Simulation summary

Task: estimate the r2SCAN+rVV10 result for Rh$_2$RuTe$_6$ (rhodium ruthenium telluride) (C2/m, no. 12).
Answer: volume 24 Å³ per atom

Q: What does DFT-r2SCAN give for B2 thorium monoantimonide?
A: The volume is 29 Å³ per atom.
In experiments on ThSb (Fm-3m), the volume is 31.52 Å³/atom (diffraction).

Q: What does DFT-r2SCAN give for CaIr3 (P-3m1)?
A: The volume is 17 Å³ per atom.

Task: estimate the r2SCAN+rVV10 result for WP$_2$Se$_7$ (P1, no. 1).
Answer: volume 26 Å³ per atom

Q: What does DFT-r2SCAN give for Heusler AlPd$_2$Sc (Fm$\bar{3}$m, no. 225)?
A: The volume is 16 Å³ per atom.

Task: estimate the DFT-r2SCAN result for Cr$_2$NiIn intermetallic (Cmm2, no. 35).
Answer: volume 15 Å³ per atom

Task: estimate the DFT-r2SCAN result for TaRe intermetallic (Pm$\bar{3}$m, no. 221).
Answer: volume 16 Å³ per atom

Q: What does HSEsol give for Sn$_3$Li$_8$Na$_4$Te$_2$S$_{10}$ (C2, no. 5)?
A: The volume is 23 Å³ per atom.

Task: estimate the r2SCAN+rVV10 result for CoMoSe$_4$ (cobalt molybdenum selenide) (P$\bar{3}$m1, no. 164).
Answer: volume 20 Å³ per atom

Q: What does DFT-r2SCAN give for ScFe$_{10}$Co$_5$Be$_{32}$ intermetallic (F$\bar{4}$3m, no. 216)?
A: The volume is 9 Å³ per atom.

Q: What does HSE06+D3 give for MgV$_2$Se$_4$ (magnesium vanadium selenide) (C2/m, no. 12)?
A: The volume is 19 Å³ per atom.

Q: What does r2SCAN+rVV10 give for Pt$_2$CrO$_7$ (platinum chromium oxide) (P2$_1$/c, no. 14)?
A: The volume is 11 Å³ per atom.

Q: What does r2SCAN+U give for Mn$_2$ZnNa$_8$O$_3$F$_8$ (P3m1, no. 156)?
A: The volume is 12 Å³ per atom.

Q: What does DFT-PBEsol give for CoMnN2 (P-4m2)?
A: The volume is 9 Å³ per atom.

Task: estimate the DFT-r2SCAN result for CoTeO$_4$ (P2$_1$/c, no. 14).
Answer: volume 11 Å³ per atom

Task: estimate the DFT-r2SCAN result for Ir$_5$Bi intermetallic (P$\bar{1}$, no. 2).
Answer: volume 18 Å³ per atom